MgSiO3 (C2/m), Al substituting for Si, 25% Al; mBJ; calculated maximum gap around the Fermi energy 4.297 eV; calculated energy separation between the highest filled and lowest empty states 2.070 eV [experimental value: undoped MgSiO3 (enstatite, Pbca): band gap 8.8 eV (300 K, normal-incidence specular reflectance)]
PtSe2 (platinum(IV) selenide), neutral Se_{Pt} defect in a sheet, cell size N_atoms = 36; GFN1-xTB (tight binding); calculated maximum gap around the Fermi energy 1.083 eV; calculated energy separation between the highest filled and lowest empty states 1.083 eV
ilmenite-type lithium metaarsenate (#148), Sn_{As} defect, x_Sn = 12.5%; PBE+D3; calculated maximum gap around the Fermi energy 3.021 eV; calculated energy separation between the highest filled and lowest empty states 0.000 eV
Sc2O2S (scandium oxysulphide) (#194), Ti_{Sc} defect, x_Ti = 25%; HSE06; calculated maximum gap around the Fermi energy 1.419 eV; calculated energy separation between the highest filled and lowest empty states 0.000 eV; cell spin magnetic moment 1 μB; largest on-site spin moment 0.852 μB
TiGeSi2O8 (#71), N_{O} defect (next to 2 Si and 1 Ti), sublattice concentration 1/24; PBEsol; calculated maximum gap around the Fermi energy 0.811 eV; calculated energy separation between the highest filled and lowest empty states 0.811 eV
Y2Si3N4O3 melilite; PBEsol0; calculated maximum gap around the Fermi energy 4.687 eV; calculated energy separation between the highest filled and lowest empty states 4.687 eV
Al6PAs5 (#156), neutral P_{As} defect (site 4 of 5), cell size N_atoms = 36; HSE06@PBE; calculated maximum gap around the Fermi energy 2.036 eV; calculated energy separation between the highest filled and lowest empty states 2.036 eV
MgH2 (magnesium dihydride) (#74), neutral O_{i} defect, cell size N_atoms = 72; B3LYP; calculated maximum gap around the Fermi energy 4.697 eV; calculated energy separation between the highest filled and lowest empty states 4.697 eV
HfZrGe2O8 (#89), neutral Zr_{Ge} defect, cell size N_atoms = 24; HSE06@PBE; calculated maximum gap around the Fermi energy 5.630 eV; calculated energy separation between the highest filled and lowest empty states 5.630 eV
Al4P3As (#38), Sn_{Al} defect (next to 1 As and 3 P), sublattice concentration 1/16; PBE; calculated maximum gap around the Fermi energy 1.295 eV; calculated energy separation between the highest filled and lowest empty states 0.000 eV
B2Te5 (I4/m); PBEsol+U; calculated maximum gap around the Fermi energy 0.771 eV; calculated energy separation between the highest filled and lowest empty states 0.771 eV
MgZn2O3 (R3); r2SCAN+D3(BJ); calculated maximum gap around the Fermi energy 2.013 eV; calculated energy separation between the highest filled and lowest empty states 2.013 eV [experimental value: MgZn2O3 (alloy, P63mc): band gap 3.99 eV (film, optical transmission)]
YNbO4 (yttrium orthoniobate) (#13), neutral V_{O} defect (3-fold site), cell size N_atoms = 24; HSE03; calculated maximum gap around the Fermi energy 3.249 eV; calculated energy separation between the highest filled and lowest empty states 1.300 eV [experimental value: undoped YNbO4 (monoclinic fergusonite, C2/c): band gap 4.55 eV (powder, UV-vis diffuse reflectance)]
SiC (R-3m), Ga substituting for Si, 3.85% Ga; PBE; calculated maximum gap around the Fermi energy 0.281 eV; calculated energy separation between the highest filled and lowest empty states 0.000 eV [experimental value: undoped SiC (6H, P63mc): band gap 3.03 eV (0 K, indirect)]
SiGe (#38), biaxially strained by -1.2% in the (100) plane ({110} in cubic notation); LDA; calculated maximum gap around the Fermi energy 0.249 eV; calculated energy separation between the highest filled and lowest empty states 0.249 eV [experimental value: Si0.5Ge0.5 (alloy, amorphous): optical gap 1.45 eV (film, hydrogenated a-Si,Ge:H, about 50 at.% Ge, glow discharge, Tauc plot)]
Ge2As2Te5 (#164); rev-vdW-DF2; calculated maximum gap around the Fermi energy 0.317 eV; calculated energy separation between the highest filled and lowest empty states 0.317 eV